low-temperature 2H-BaMnO3 by r2SCAN+U shifted to the HSE06 gap → refractive index perpendicular to the c axis at 589 nm 2.14, n (E ∥ c, λ = 589 nm) 2.42
K2MgThTe4 (space group P2/m) by r2SCAN+rVV10 → atomic volume 35.1 A^3/atom
Mg7Bi (space group Fm-3m) by r2SCAN meta-GGA → imaginary part of the dielectric constant due to interband transitions at 0.5 eV 94, imaginary part of the dielectric constant due to interband transitions at 0.75 eV 78, imaginary part of the dielectric constant due to interband transitions at 1 eV 47, imaginary part of the dielectric constant due to interband transitions at 1.25 eV 38, imaginary part of the dielectric constant due to interband transitions at 1.5 eV 43, imaginary part of the dielectric constant due to interband transitions at 2 eV 27
Ba3V2O3S4 (space group P63) by r2SCAN meta-GGA → compression modulus 49 GPa
ordered Mg0.5Cd0.5Se (space group P3m1) by r2SCAN + spin-orbit coupling → spin-orbit splitting energy Δ0 of the valence band 0.34 eV, magnitude of the valence-band spin splitting 0.00 meV, spin-splitting energy ΔE (CB) 0.00 meV, k-linear conduction-band spin-splitting coefficient 0.09 eV Å
Y6Pt13Ga4 (space group Im-3m) by r2SCAN meta-GGA → mean atoms-in-molecules (AIM) charge on Y 1.83 e, mean atoms-in-molecules (AIM) charge on Pt -1.03 e, mean atoms-in-molecules (AIM) charge on Ga 0.61 e
HoIrF7 (space group P21) by r2SCAN meta-GGA → total mag. moment w/o 4f contribution 1 μB per formula unit, non-4f contribution to the magnetisation 0.092 T
C20H10O2 (space group C2/c) by r2SCAN+rVV10 → principal EFG component Vzz at the O site 16.9 ×10²¹ V/m², oxygen electric field gradient (EFG) asymmetry parameter 0.49, size of the O NMR quadrupolar coupling CQ 10.5 MHz, frequency of the uppermost O NQR line 3.01 MHz
Fr2KAt3 (space group P-3m1) by r2SCAN+rVV10 → principal EFG component Vzz at the Fr site -5.68 ×10²¹ V/m², francium electric field gradient (EFG) asymmetry parameter 0.00, principal EFG component Vzz at the K site 0.54 ×10²¹ V/m², potassium electric field gradient (EFG) asymmetry parameter 0.00, size of the K NMR quadrupolar coupling CQ 0.793 MHz, frequency of the uppermost K NQR line 0.397 MHz
monoclinic MnV2O6 by HSE06 hybrid DFT → calculated Eg (direct) 2.33 eV [measured: smallest direct gap 1.44 eV (powder, diffuse reflectance)]
SrNiAgGe2 (space group I-4m2) by r2SCAN meta-GGA → Drude plasma frequency 4.87 eV, square root of the mean-square Fermi velocity 5.46 ×10⁵ m/s, λ × ρ0 12.5 ×10⁻¹⁶ Ω m², minimum plasma energy ħω_p 4.59 eV, largest principal plasma frequency 5.38 eV, product of bulk resistivity and mean free path (ρ0λ) along the optimal axis 11.4 ×10⁻¹⁶ Ω m²
Sc2Ag3Zn4 (space group P-3m1) by r2SCAN meta-GGA → absorption cross section per unit volume of a small sphere in water from 400 to 700 nm 21 μm²/μm³, absorption cross section per unit volume of a small sphere in water from 700 to 1350 nm 5.4 μm²/μm³
BaIrAl (space group Pnma) by r2SCAN meta-GGA → real part of the dielectric constant at a wavelength of 633 nm -0.44, ε2 at 633 nm 19
Y3Pt2Sn3 (space group P-62m) by r2SCAN meta-GGA → formation enthalpy -1.03 eV/atom
ZrCo2Ga5 (space group I4/mmm) by r2SCAN meta-GGA → size of the Co NMR quadrupolar coupling CQ 18.0 MHz, frequency of the uppermost Co NQR line 3.86 MHz
HfIrGe (space group P-62m) by r2SCAN meta-GGA → absorption cross section per unit volume of a small sphere in water from 400 to 700 nm 7.7 μm²/μm³, absorption cross section per unit volume of a small sphere in water from 700 to 1350 nm 3.6 μm²/μm³
Ba3Au2P4 (space group C2/m) by r2SCAN+rVV10 → ρ_calc 6.96 g/cm^3
La2HfO5 (space group C2/c) by r2SCAN + spin-orbit coupling → magnitude of the valence-band spin splitting 0.00 meV, k-linear spin-splitting coefficient of the valence band 0.00 eV Å, spin-splitting energy ΔE (CB) 0.00 meV, k-linear conduction-band spin-splitting coefficient 0.00 eV Å
Hf6FeTe2 (space group P-62m) by r2SCAN meta-GGA → resistivity–mean free path product along the worst axis 65.5 ×10⁻¹⁶ Ω m², spin polarisation of the current 7 %
Hf2Pd (space group I4/mmm) by r2SCAN meta-GGA → reflectance at 450 nm 54 %, reflectance at 550 nm 55 %, reflectance at 633 nm 63 %, reflectance at 650 nm 62 %
Hf2ZrPd3 (space group Cmmm) by r2SCAN meta-GGA → atomic volume 18.4 A^3/atom
ScPd5Cu2 (space group Pbam) by r2SCAN meta-GGA → imaginary part of the dielectric constant due to interband transitions at 0.5 eV 58, imaginary part of the dielectric constant due to interband transitions at 0.75 eV 45, imaginary part of the dielectric constant due to interband transitions at 1 eV 49, imaginary part of the dielectric constant due to interband transitions at 1.25 eV 39, imaginary part of the dielectric constant due to interband transitions at 1.5 eV 32, imaginary part of the dielectric constant due to interband transitions at 2 eV 20
Ni7Rh (space group Fm-3m) by r2SCAN + spin-orbit coupling → magnetic polarization J (spin only) 0.83 T
LiVOsGe (space group F-43m) by r2SCAN meta-GGA → DOS effective mass md* of the conduction band 1.3 mₑ, effective density of states at the conduction band edge at 300 K 3.7e+19 per cm³, E_CB2 − E_CB1 0.90 eV, hole effective mass mp* 0.61 mₑ, hole density-of-states effective mass 2.5 mₑ, valence-band effective DOS at 300 K 1e+20 per cm³
Cu3InO6 (space group Cmmm) by r2SCAN meta-GGA → atomic volume 10.4 A^3/atom
KSmSiSe4 (space group P21) by HSE06 hybrid DFT (remark: 4f levels left out) → calculated Eg 3.00 eV
BaPt3 (space group R-3m) by r2SCAN meta-GGA → CIELAB lightness 79, a* value -1, b* value 5, C* (CIELAB color) 5
Er2Cu2O5 (space group Pna21) by r2SCAN meta-GGA → compression modulus 138 GPa
RbMnP2O7 (space group P21/c) by r2SCAN+U → compression modulus 57 GPa
Y2Bi (space group P4/nmm) by r2SCAN+rVV10 → electronic DOS at the Fermi energy 0.61 per eV per atom
Sr2YS3 (space group Fddd) by r2SCAN+rVV10 → Drude plasma frequency 3.46 eV, square root of the mean-square Fermi velocity 6.30 ×10⁵ m/s, λ × ρ0 26.7 ×10⁻¹⁶ Ω m², minimum plasma energy ħω_p 3.28 eV, largest principal plasma frequency 3.57 eV, product of bulk resistivity and mean free path (ρ0λ) along the optimal axis 24.9 ×10⁻¹⁶ Ω m²
Cs2UO4 (space group I4/mmm) by r2SCAN shifted to the HSE06 gap + spin-orbit coupling → static refractive index n(0) 1.89, high-frequency dielectric constant ε∞ 3.56, RI at 589 nm 1.93, Δn (long-wavelength limit) 0.017, 589 nm birefringence 0.000, νd 28